DFT results

tetragonal LaBiOSe₂ (P4/nmm, #129) by DFT-PBEsol -> lattice constant a 4.093 Å, lattice constant c 14.60 Å, density 7.083 g/cm³, mean distance to the nearest neighbour 2.594 Å, shortest distance between two atoms 2.375 Å [experiment: a = 4.157, c = 14.107 Å (powder)]
monoclinic ordered NaCl₀.₈Br₀.₂ (C2/m, #12), point defect Li_Na (site 3 of 3), 1 of 15 replaced by DFT-r2SCAN -> lattice constant a 6.899 Å, lattice constant b 3.983 Å, lattice constant c 16.42 Å, mean distance from the doped site to its 6 nearest neighbours 2.748 Å, change in volume per atom -1.464 %